Calculated properties

Within PBEsol, hexagonal intermetallic Hf$_4$Al$_3$ (P6/mmm, no. 191) is found to have a cell volume per atom of 18.7 Å^3/atom. Within MS1, hexagonal zirconium molybdenum boride Zr$_2$MoB$_6$ (P6/mmm, no. 191) is found to have a cell volume per atom of 9.7 Å^3/atom. Zn3Cd3SeTe5 (P3m1) was studied in vdW-DF2, where its cell volume per atom equals 34.8 Å^3/atom. Within HISS, orthorhombic Ga$_5$N$_4$As (Imm2, no. 44) is found to have a cell volume per atom of 12.9 Å^3/atom. Within HSE06+D3(BJ), AsFCl2 (Cm) (at 1.5 GPa) is found to have a cell volume per atom of 23.0 Å^3/atom. monoclinic strontium bismuth oxide SrBi$_2$O$_4$ (C2/m, no. 12) ((100) biaxial strain, ε = +0.75%) was studied in PET-OMAD-S+D3(BJ) (machine-learned potential), where its cell volume per atom equals 16.7 Å^3/atom. Within r2SCAN, HfCoNiGa (Imm2) (remark: doubtful: a missing or small moment may come from starting with too little spin, or none) is found to have a cell volume per atom of 13.5 Å^3/atom. When PtSb2 (Pa-3) is measured, the volume is 22.28 Å³/atom (diffraction). cubic platinum diantimonide (Fm-3m, no. 225) was studied in PBEsol, where its cell volume per atom equals 23.4 Å^3/atom. Nb2Ru2CN2 (Imm2) was studied in PET-MAD-S 1.6 (machine-learned potential), where its cell volume per atom equals 11.3 Å^3/atom. monoclinic Cd$_3$In$_2$GaP$_3$Se$_3$ (Cm, no. 8) was studied in HSE06, where its cell volume per atom equals 26.1 Å^3/atom. Within SevenNet-l3i5 (machine-learned potential), cubic intermetallic TiCo$_2$In (Fm-3m, no. 225) is found to have a cell volume per atom of 14.0 Å^3/atom. cubic Ga$_4$SbP$_3$ (P-43m, no. 215) was studied in PBEsol, where its cell volume per atom equals 22.0 Å^3/atom. Within PBEsol, monoclinic Cs$_4$Pt$_2$S$_2$TeSe (Cm, no. 8) (under 6 GPa) is found to have a cell volume per atom of 26.7 Å^3/atom. In experiments on unstrained PtTe (R-3m), the volume is 22.65 Å³/atom (diffraction). Within HSE06+D3(BJ), PtTe (R-3m) (+1.2% uniaxial strain along [1-100]) is found to have a cell volume per atom of 21.3 Å^3/atom. trigonal niobium vanadium carbide Nb$_5$VC$_6$ (P-3m1, no. 164) was studied in PET-OMat-S (machine-learned potential), where its cell volume per atom equals 11.0 Å^3/atom. Within SG4, Nb3W2 (Fmmm) is found to have a cell volume per atom of 16.7 Å^3/atom.